AuAsTe (space group C2/m) by MACE-MPA-0 (machine-learned potential) -> atomic volume 25.5 A^3/atom
YBiV2O8 (space group I-4m2) by revTPSS -> atomic volume 14.0 A^3/atom
bcc Nb by WC -> atomic volume 17.6 A^3/atom; vs observed: volume 18.56 Å³/atom (diffraction)
Be7MgC4 (space group P-43m) by r2SCAN+D3(BJ) -> atomic volume 7.5 A^3/atom
ordered Ge0.5Sn0.25Si0.25O2 (space group Imm2) by rigid-ion Morse (force field) -> atomic volume 9.8 A^3/atom
RuFe3Ca2Si2P2 (space group C2) by GGA-PBEsol -> atomic volume 14.7 A^3/atom
Sc6Cu5Zn (space group Cmmm) by PET-MAD-S 1.6 (machine-learned potential) -> atomic volume 17.3 A^3/atom
WMo2Cr (space group P4/mmm) by r2SCAN+rVV10 -> atomic volume 14.6 A^3/atom
CuMg2As2O8 (space group P-1) by GGA-PBEsol -> atomic volume 12.0 A^3/atom
Nb4MoTa3Hf4 (space group I4mm) by GGA-PBEsol -> atomic volume 18.6 A^3/atom
In4AsP3S8Se8 (space group C2) by GGA-PBEsol -> atomic volume 25.9 A^3/atom
Ni3Mg2O8 (space group C2/m) by SevenNet-0 (machine-learned potential) -> atomic volume 10.1 A^3/atom
La2AsTe (space group P4/mmm) by GGA-PBEsol -> atomic volume 30.6 A^3/atom
Na5InO4 (space group Pmmn) by MACE-MPA-0+D3(BJ) (machine-learned potential) -> atomic volume 15.4 A^3/atom
Al4V2Y (space group I4/mmm) by PET-OMat-S (machine-learned potential) -> atomic volume 16.9 A^3/atom
ordered SrPt4Sb2.5P3.5 (space group P1) by GGA-PBEsol -> atomic volume 19.9 A^3/atom
TiWZr2Te8 (space group C2/m) by rev-vdW-DF2 -> atomic volume 27.4 A^3/atom
LaY5SbAs5 (space group P1) by GGA-PBEsol -> atomic volume 25.3 A^3/atom
Ba4PdAu3 (space group Pmm2) by MACE-MPA-0 (machine-learned potential) -> atomic volume 34.0 A^3/atom
ThCr2Si2-type TbFe2Ge2 (space group I4/mmm) by PET-OMat-S (machine-learned potential) -> atomic volume 16.2 A^3/atom
V2Ca2SrO8 (space group C2/m) by GGA-PBEsol -> atomic volume 13.0 A^3/atom
IrInO4 (space group P21/c) by r²SCAN -> atomic volume 11.8 A^3/atom
Ga2PtLaGe (space group Fmm2) by r²SCAN -> atomic volume 20.1 A^3/atom
Bi6In12Ag (space group R-3) by GGA-PBEsol -> atomic volume 27.9 A^3/atom